Computed values

| formula | space group | system | functional | remark | result | experiment |
|---|---|---|---|---|---|---|
| HgCdSTe | R3m | - | LDA | doubtful: it includes the strain energy of another functional's geometry | E_f -0.28 eV atom⁻¹ | - |
| Ge2SiC | Cm | - | WC | doubtful: it includes the strain energy of another functional's geometry | E_f 0.35 eV atom⁻¹ | - |
| PbMoS2Se2 | Cm | - | PET-OMat-S (machine-learned potential) | doubtful: it includes the strain energy of another functional's geometry | E_f -0.24 eV atom⁻¹ | - |
| WC-type niobium mononitride | - | (10-10) in-plane biaxial strain of -3.6% | revTPSS | - | electronic density of states near the Fermi level (within about 0.2 eV) 0.114 states/eV per atom; ΔE vs. the undeformed cell 70.03 meV atom⁻¹; mean in-plane stress σ_∥ (positive = tensile) -30.02 GPa | - |
| HgSn2 | Fm-3m | - | MACE-MPA-0 (machine-learned potential) | - | elastic stiffness coefficient c11 36.05 GPa; elastic stiffness coefficient c12 38.19 GPa; elastic stiffness coefficient c44 -10.90 GPa | - |
| Zn4ZrGeSi2N8 | P1 | - | vdW-DF-cx | - | E_f -0.95 eV atom⁻¹ | - |
| CsHgBr3 | P6_3/mmc | - | HSE06@PBE | - | calculated electronic band gap 2.74 eV | CsHgBr3 (trigonal noncentrosymmetric, P32): band gap = 3.0 eV (powder, UV-vis diffuse reflectance) |
| Ba2CuWO6 | Fm-3m | strained +1.2% in shear between [110] and [001] | PET-OMat-S (machine-learned potential) | - | ΔE vs. the undeformed cell 0.482 meV atom⁻¹; τ_shear 0.920 GPa | - |
| ZnNi2O4 | Fd-3m | non-spin-polarized | GGA-PBE | - | energy with respect to the ferromagnetically initialized state 115.5 meV per Ni atom | - |
| 33R-SiC | R3m | +0.5% uniaxial strain along [1-100] | Tersoff (force field) | - | atomic volume 10.4 Å³ per atom | unstrained SiC (P3m1): volume = 10.34 Å³/atom (diffraction) |
| Cs4TiGeCl12 | R-3m | - | GGA-PBEsol | - | polycrystalline shear modulus in the Voigt-Reuss-Hill approximation 6.09 GPa; aggregate Young's modulus Y (VRH) 15.52 GPa; elastic stiffness coefficient c11 20.30 GPa; elastic stiffness coefficient c12 7.43 GPa; elastic stiffness coefficient c13 6.55 GPa | - |
| barium iron tantalate | P4/mmm | - | GGA-PBE | - | maximum local spin moment 3.576 Bohr magnetons | - |
| InGaO3 II | - | - | GGA-PBE | - | calculated electronic band gap 1.24 eV | InGaO3 (β-Ga2O3 type, C2/m): band gap = 3.3 eV (approximate) |
| AgCuSn | I4/mmm | uniaxial [110] strain of -1.2% | GGA-PBE | - | calculated electronic band gap 0.00 eV | - |
| GaAl2N3 | P3m1 | uniaxial [0001] strain of +3% | GGA-PBEsol | - | length of lattice vector a 3.110 Å; cell length c 7.880 Å; crystallographic density D_x 4.168 g/cm^3; mean distance to the closest neighbouring atom 1.917 Å; minimum first-shell distance around Al 1.908 Å; d_max from Al to its first coordination shell 1.933 Å | - |
| In2AlSb2As | P3m1 | - | SevenNet-0 (machine-learned potential) | - | polycrystalline shear modulus in the Voigt-Reuss-Hill approximation 13.69 GPa; aggregate Young's modulus Y (VRH) 37.09 GPa; elastic stiffness coefficient c11 61.20 GPa; elastic stiffness coefficient c12 33.43 GPa; elastic stiffness coefficient c13 32.23 GPa; elastic stiffness coefficient c33 63.70 GPa | - |
| WMnB8 | P2/m | - | LDA | - | magnetic moment 0.06 Bohr magnetons per atom | - |
| MnCoAs | P4/nmm | - | LDA | - | magnetic moment 0.96 Bohr magnetons per atom | - |
| CrNbN2 | P4/mmm | +0.8% uniaxial strain along [001] | GGA-PBE | - | electronic density of states near the Fermi level (within about 0.2 eV) 0.451 states/eV per atom; mean Fermi speed 6.044 10⁵ m/s; spin polarization near the Fermi level -0.15 %; maximum local spin moment 2.302 Bohr magnetons | - |
| W2S3Se | P3m1 | +2% uniaxial strain along [11-20] | GGA-PBE | doubtful: it includes the strain energy of another functional's geometry | ΔE vs. the undeformed cell -0.868 meV atom⁻¹ | - |
| WMoO6 | Pmma | - | PET-OMAD-S (machine-learned potential) | - | atomic volume 13.9 Å³ per atom | - |
| NbW6 | C2/m | - | PET-OMAD-S (machine-learned potential) | - | polycrystalline shear modulus in the Voigt-Reuss-Hill approximation 107.1 GPa; aggregate Young's modulus Y (VRH) 284.1 GPa | - |
| Hf3ZrO8 | P-42m | (001) in-plane biaxial strain of +1% | LDA | - | calculated electronic band gap 4.09 eV | - |
| MgBi2SnO6 | Cm | - | LDA | - | electron effective mass 0.69 m_0 | - |
| L12 TaIr3 | Pm-3m | - | SevenNet-l3i5 (machine-learned potential) | - | polycrystalline shear modulus in the Voigt-Reuss-Hill approximation 114.2 GPa; aggregate Young's modulus Y (VRH) 307.7 GPa; elastic stiffness coefficient c11 465.9 GPa; elastic stiffness coefficient c12 270.3 GPa; elastic stiffness coefficient c44 126.7 GPa; ν_H 0.347 | - |
| MgMn4S6 | R-3 | - | GGA-PBEsol | - | length of lattice vector a 5.882 Å; cell length c 16.91 Å; crystallographic density D_x 4.290 g/cm^3; mean distance to the closest neighbouring atom 2.365 Å; minimum first-shell distance around S 2.349 Å; d_max from S to its first coordination shell 2.487 Å | - |
| CdZnF4 | Cmmm | - | mBJ | - | calculated lowest direct bandgap 6.159 eV | - |
| ScZrRu3Ni3 | P-4m2 | - | GGA-PBEsol | - | length of lattice vector a 3.842 Å; cell length c 7.403 Å; crystallographic density D_x 9.354 g/cm^3; mean distance to the closest neighbouring atom 2.649 Å; minimum first-shell distance around Zr 2.691 Å; d_max from Zr to its first coordination shell 2.716 Å | - |
| MgPb3O4 | I4mm | - | rev-vdW-DF2 | - | atomic volume 19.5 Å³ per atom | - |
| Cs2FeGaS4 | C2 | (001) in-plane biaxial strain of -1.5% | LDA | doubtful | electron effective mass 3.15 m_0 | - |
| Ga4Se3Te3 | P2/m | in the unit cell of Al4Se3Te3 | PBE+D3(BJ) | - | electronic density of states near the Fermi level (within about 0.2 eV) 0.334 states/eV per atom | - |
| CuAu-ordered Ga2AsSb | - | (001) in-plane biaxial strain of +1.2% | r2SCAN+SOC | - | atomic volume 26.1 Å³ per atom | - |